Calculations on CoPd3 [R-3m] (at 15 GPa) with PET-OMat-S (machine-learned potential) yield a cell volume per atom of 13.3 Å^3/atom. With r2SCAN+D3(BJ)-ATM, we obtain for C12H8AgN5O3 [C2] a cell volume per atom of 10.8 Å^3/atom. When it is measured, the volume is 11.46 Å³/atom (293 K, diffraction). With r2SCAN+D3(BJ), we obtain for SbSe [Imm2] (-1.5% biaxial strain in the (010) plane) a cell volume per atom of 28.3 Å^3/atom. With r2SCAN, we obtain for Ag3P11 [Cm] (at 4.5 GPa) a cell volume per atom of 19.1 Å^3/atom. Measurements on Ag3P11 (Cm) at ambient pressure find a volume of 20.31 Å³/atom (diffraction). With HSE06, we obtain for Sb3Se4 [P63/m] a cell volume per atom of 27.9 Å^3/atom. With LDA, we obtain for BiPOS2 [P4/nmm] (at 3 GPa) a cell volume per atom of 16.9 Å^3/atom. With PBEsol, we obtain for MnPdNiGa [I-4m2] (+1% biaxial strain in the (001) plane) a cell volume per atom of 13.0 Å^3/atom. With PBEsol, we obtain for Mg2HgZnSeTe3 [Amm2] a cell volume per atom of 30.5 Å^3/atom. Calculations on HfZrGe2O8 [Pm] with SevenNet-l3i5 (machine-learned potential) yield a cell volume per atom of 11.8 Å^3/atom. With SCAN, we obtain for ordered NiSi0.5Ge0.5 [Fm-3m] a cell volume per atom of 11.6 Å^3/atom. Calculations on Y3In4Al2 [C2/m] with r2SCAN yield a cell volume per atom of 23.7 Å^3/atom. Calculations on B2 MnPd [Pm-3m] (-1.2% biaxial strain in the (001) plane) with PBEsol (remark: not the ground state) yield a cell volume per atom of 14.5 Å^3/atom. When unstrained MnPd (Pm-3m) is measured, the volume is 15.63 Å³/atom (diffraction).